fluorite-type PtAl2 (space group Fm-3m), Sn substituting for Al, 1 in 16 by PBE (remark: doubtful: it includes the strain energy of another functional's geometry) → substitutional energy 0.9 eV
cubic perovskite calcium metastannate (space group Pm-3m, cubic) by SevenNet-0 (machine-learned potential) → longitudinal sound speed in the polycrystalline material 7.201 km s⁻¹, polycrystalline transverse sound velocity 4.092 km s⁻¹, Debye temperature (elastic) 569.5 K [measured: CaSnO3 (orthorhombic, Pnma): longitudinal speed of sound = 6.97 km/s (polycrystal), transverse speed of sound = 4.02 km/s (polycrystal)]
ordered ZrSi0.5Ge0.5(010) slab (space group Pmn2_1, orthorhombic), 21.0-Å-thick slab by optB88-vdW (remark: doubtful: it includes the strain energy of another functional's geometry) → surface energy 2.2 J m⁻²
Mn2NiZn (space group P4/mmm), (110) surface, 4.1 Å film by PET-OMat-S (machine-learned potential) → surface energy 1.5 J m⁻²
MoCrC2 (space group P-3m1), (10-10) surface, 7.3 Å film by PBE+D2 (remark: doubtful: it includes the strain energy of another functional's geometry) → surface energy 2.9 J m⁻²
ScTaInC (space group P6_3mc, hexagonal), V_{Sc}^0 center, 32-atom supercell at +0.8% (0001) epitaxial strain by PBEsol → average outward relaxation of the first-neighbor shell around the defect 0.088 Å, largest host-atom relaxation distance 0.091 Å
Sn4Ge10SiC (space group Pm, monoclinic) by AM05 → formation enthalpy 0.3 eV atom⁻¹
VNiSi(110) slab (space group F-43m, cubic), 7.8-Å-thick slab by PET-OMat-S (machine-learned potential) → surface energy 2.0 J m⁻²
In5P2As3 (space group R3m), (11-20) surface, 8.6 Å film by PBE → surface energy 0.5 J m⁻²
La3AgSiS7 (space group P6_3, hexagonal) by SCAN → volume 23 Å^3/atom [measured: volume = 22.67 Å³/atom (293 K, diffraction)]
NiAs-type chromium(II) telluride(10-10) slab, 3.5-Å-thick slab by r2SCAN → work function Φ 4.8 eV
zinc-blende cadmium(II) telluride, Hg_{Cd} center, 1 of 16 replaced by PET-OMat-S (machine-learned potential) → substitutional energy 0.6 eV